crystal & symmetry & method & volume [Å³/atom] & measured \\
\hline
Si$_5$GeN$_8$ & No. 82 & PET-OMat-S+D3(BJ) (machine-learned potential) & 10 & - \\
Sc$_3$InAlN$_5$ & No. 107 & PBEsol & 11 & - \\
InGaAlP$_3$ & No. 44 & MACE-MPA-0 (machine-learned potential) & 23 & - \\
NbWSi4 & Cmmm & PBEsol & 14 & - \\
MoPI & No. 186 & PBE+D3(BJ) & 20 & - \\
PtNiTe2 & R3m & MACE-MPA-0 (machine-learned potential) & 22 & - \\
Mg8S6TeSe & Pm & PBE & 25 & - \\
In$_2$O$_3$ & No. 152 & PBEsol & 12 & In2O3 (R-3c): volume 12.61 Å³/atom (diffraction) \\